1. trigonal Nb2TiCN2 [P-3m1, No. 164]: PBEsol phonon-limited resistivity at 300 K 27.4 μΩ cm
2. rock salt gallium mononitride, (110)-plane biaxial strain: +3%: r2SCAN energy relative to the unstrained cell 28.42 meV/atom, mean in-plane stress, positive in tension 15.42 GPa
3. W3Mo5 [P4/mmm], on the lattice of W3Cr5: PBEsol+DMFT largest lasting moment of a d shell in the paramagnet 0.081 μB, largest instantaneous moment of a d shell 1.701 μB, mass enhancement of the quasiparticles 1.049
4. tetragonal SnBe2SiAs4 [I-4, No. 82]: r2SCAN volume 20.6 Å³ per atom
5. cubic Zn2AuRu [Fm-3m, No. 225], with the lattice vectors of RuCuZn2: HSE06 density of states within about 0.2 eV of the Fermi level 0.272 states/eV per atom, mean Fermi velocity 7.818 10⁵ m/s
6. tetragonal Rh2MoW [P4/mmm, No. 123]: HSE06 elastic constant C13 200.9 GPa, elastic constant C33 545.2 GPa, elastic constant C44 204.0 GPa, Poisson's ratio (Hill average) 0.268, longitudinal speed of sound in a polycrystal 6.264 km/s, transverse speed of sound in a polycrystal 3.529 km/s
7. chalcopyrite magnesium silicon diphosphide: r2SCAN formation energy -0.53 eV per atom
8. monoclinic NaRb5C2O6F2 [Pm, No. 6]: HSE06 theoretical smallest direct gap 4.730 eV
9. cubic ZnPdRhAg [F-43m, No. 216]: rSCAN volume 14.8 Å³ per atom
10. rhombohedral C5Ge2Si3 [R3m, No. 160]: GFN1-xTB (tight binding) (remark: doubtful: it relaxed to a cell whose proportions differ from the given one's by over 8%) volume 12.1 Å³ per atom
11. rhombohedral ZnCd2MgS4 [R3m, No. 160]: HSE06 lowest optical phonon at the zone centre (negative if imaginary) 37.25 cm⁻¹
12. hexagonal IrTiGe [P-6m2, No. 187], uniaxially strained by +1.5% along [0001]: PBEsol density of states within about 0.2 eV of the Fermi level 0.701 states/eV per atom, mean Fermi velocity 4.000 10⁵ m/s, energy relative to the unstrained cell 3.600 meV/atom, uniaxial stress, positive in tension 4.887 GPa
13. rhombohedral GaYSe2 [R-3m, No. 166]: PBEsol volume 25.2 Å³ per atom
14. KLiBe2Sb2 [P-3m1], on the lattice of KLiBe2As2: LDA density of states within about 0.2 eV of the Fermi level 0.096 states/eV per atom
15. tetragonal PtOsCaSi2 [I-4m2, No. 119]: HSE12 theoretical band gap 0.00 eV
16. tetragonal gadolinium orthovanadate [P4/nbm, No. 125], uniaxially strained by -2% along [110]: PBEsol volume 11.8 Å³ per atom; vs experiment: unstrained GdVO4 (I41/amd): volume = 13.63 Å³/atom (diffraction)
17. LiCdPSe4 [I-4]: PET-OMat-S (machine-learned potential) volume 28.3 Å³ per atom
18. hexagonal aluminium monosulfide [P63/mmc, No. 194], P = 6 GPa: LDA volume 18.5 Å³ per atom
19. monoclinic IrNb [P21/m, No. 11]: SOGGA11 density of states within about 0.2 eV of the Fermi level 0.658 states/eV per atom, mean Fermi velocity 4.766 10⁵ m/s
20. rhombohedral Pb4SSe2Te [R3m, No. 160], (11-20)-plane biaxial strain: +3%: PET-OMat-S (machine-learned potential) energy relative to the unstrained cell 9.075 meV/atom, mean in-plane stress, positive in tension 1.467 GPa
21. tetragonal VCrBa2SO5 [I4mm, No. 107], with the lattice vectors of Ba2CrNbSO5: AM05 largest spin moment on one atom 2.757 μB
22. tetragonal BeSiSb2 [I-42d, No. 122]: r2SCAN electron effective mass 0.31 electron masses
23. tetragonal InAlZr2 [I4/mmm, No. 139]: BEEF-vdW density of states within about 0.2 eV of the Fermi level 0.728 states/eV per atom, mean Fermi velocity 4.246 10⁵ m/s
24. orthorhombic GaLiSeS [I212121, No. 24]: PBEsol electron effective mass 0.28 electron masses